r2SCAN run on Ti2Ru [I4/mmm] finished: calculated band gap = 0.00 eV
LAK run on SrS, slab cut parallel to the (001) plane, approximately 15 Å thick finished: calculated band gap = 3.06 eV
optB88-vdW run on W6Ag(10-10) [R-3], 10.3 Å thick film finished: calculated band gap = 0.00 eV
HSE06 run on stishovite (SiO2), (100) facet, 8.4 Å thick film finished: calculated band gap = 6.81 eV [experimental value: bulk SiO2 (P42/mnm): optical gap 8.75 eV (single crystal, 290 K, optical absorption threshold)]
r2SCAN run on MgIrP(100) [Pnma], 12.7 Å thick film finished: calculated band gap = 0.00 eV
B3LYP run on ScBi3Se4TeS [Cm] finished: calculated band gap = 1.71 eV
LDA run on ScAgSnS4 [Imma] finished: calculated band gap = 0.00 eV
r2SCAN run on BaCu4As2(10-10) [R-3m], 4.8 Å thick film finished: calculated band gap = 0.00 eV
HSE06 run on Cs2LaAgI6 [P-3m1] finished: calculated band gap = 3.39 eV
rVV10 run on WReSSe3 [Pmn21], sheet, 2 layers finished: calculated band gap = 0.00 eV
r2SCAN+D4 run on Al3GaP2As2 [P-1] finished: calculated band gap = 0.64 eV
HSE06 run on Li8Be4Sn3Ge [P-43m] finished: calculated band gap = 0.30 eV